Crystal	Space group	Case	Functional	Result	experiment
LaAlCl$_6$	Fm-3m, #225	-	hybrid DFT (HSE06)	calculated smallest valence-to-conduction band gap at the same k-point 5.163 eV	-
InAsS3Se	P1	-	MGGAC	calculated smallest valence-to-conduction band gap at the same k-point 2.736 eV	-
CaBe2As2	P-3m1	-	hybrid DFT (HSE06)	calculated smallest valence-to-conduction band gap at the same k-point 2.143 eV	-
Sc$_3$In$_3$Al$_2$N$_8$	P2/m, #10	-	hybrid DFT (HSE06)	calculated smallest valence-to-conduction band gap at the same k-point 3.341 eV	-
Bi$_2$In$_2$S$_5$O	P1, #1	-2.25% biaxial strain in the (010) plane	hybrid DFT (HSE06)	calculated smallest valence-to-conduction band gap at the same k-point 2.373 eV	-
lonsdaleite Si	-	-1% biaxial strain in the (11-20) plane	hybrid DFT (HSE06)	calculated smallest valence-to-conduction band gap at the same k-point 1.564 eV; ΔE vs. the undeformed cell 2.904 meV atom⁻¹; half-trace of the in-plane stress tensor (compression negative) -2.339 GPa	unstrained Si (diamond, Fd-3m): smallest direct gap 3.4 eV (approximate)
Pb3CdS2Se2	R3m	-1.5% uniaxial strain along [11-20]	hybrid DFT (HSE06)	calculated smallest valence-to-conduction band gap at the same k-point 1.017 eV; ΔE vs. the undeformed cell 0.988 meV atom⁻¹; uniaxial stress σ (positive in tension) -0.820 GPa	-
CsSrBiBr$_6$	P312, #149	-0.8% biaxial strain in the (11-20) plane	PBEsol+D3(BJ)	calculated smallest valence-to-conduction band gap at the same k-point 3.603 eV	-
In$_2$Al$_3$P$_5$	I-4m2, #119	-	revPBE0	calculated smallest valence-to-conduction band gap at the same k-point 3.143 eV	-
CdZnIn$_4$O$_8$	R3m, #160	+0.8% biaxial strain in the (0001) plane	M08-SO	calculated smallest valence-to-conduction band gap at the same k-point 4.787 eV	-
MgHg$_3$S$_4$	P3m1, #156	-	EV93	calculated smallest valence-to-conduction band gap at the same k-point 0.638 eV	-
InS	Pnnm	-1% biaxial strain in the (100) plane	N12	calculated smallest valence-to-conduction band gap at the same k-point 1.970 eV	unstrained InS (orthorhombic, Pnnm): smallest direct gap 2.58 eV (single crystal, 10 K, optical absorption)
BiSe2	P-1	-	HSE06+D3(BJ)	calculated smallest valence-to-conduction band gap at the same k-point 1.070 eV	-
Ba$_2$RhNbO$_6$	Fm-3m, #225	-	rSCAN	calculated smallest valence-to-conduction band gap at the same k-point 1.290 eV	-
WMo$_2$Se$_2$Te$_4$	P-6m2, #187	-	hybrid DFT (HSE06)	calculated smallest valence-to-conduction band gap at the same k-point 0.901 eV	-
Ruddlesden-Popper Ba$_2$ZrO$_4$	-	at 3 GPa	DFT (r2SCAN)	calculated smallest valence-to-conduction band gap at the same k-point 3.787 eV	-
Sn$_3$GeSi$_6$	R3m, #160	+1.12% shear strain between [0001] and [11-20]	HSEsol	calculated smallest valence-to-conduction band gap at the same k-point 0.485 eV; ΔE vs. the undeformed cell 0.425 meV atom⁻¹; shear stress 0.508 GPa	-
InGa3P4	Pm	at 3 GPa	hybrid DFT (HSE06)	calculated smallest valence-to-conduction band gap at the same k-point 1.944 eV	-
ScInN2	Pmmn	at 4 GPa	hybrid DFT (HSE06)	calculated smallest valence-to-conduction band gap at the same k-point 3.224 eV	-
PbNb$_2$O$_6$	C2/m, #12	-	DFT (r2SCAN)	calculated smallest valence-to-conduction band gap at the same k-point 3.174 eV	-
SrCaNCl	P-6m2	-	MGGAC	calculated smallest valence-to-conduction band gap at the same k-point 2.754 eV	-
As$_2$Se$_3$	P-3m1, #164	+2.4% biaxial strain in the (0001) plane, other dimensions held	B1WC	calculated smallest valence-to-conduction band gap at the same k-point 1.147 eV	unstrained As2Se3 (phase not stated): smallest direct gap 2.0 eV (single crystal, 300 K, optical absorption)
Al$_3$NPAs	Imm2, #44	+0.5% uniaxial strain along [010]	MVS	calculated smallest valence-to-conduction band gap at the same k-point 1.256 eV	-
VNO	P2$_1$/c, #14	on the lattice of NbNO	DFT (r2SCAN)	calculated smallest valence-to-conduction band gap at the same k-point 0.601 eV	-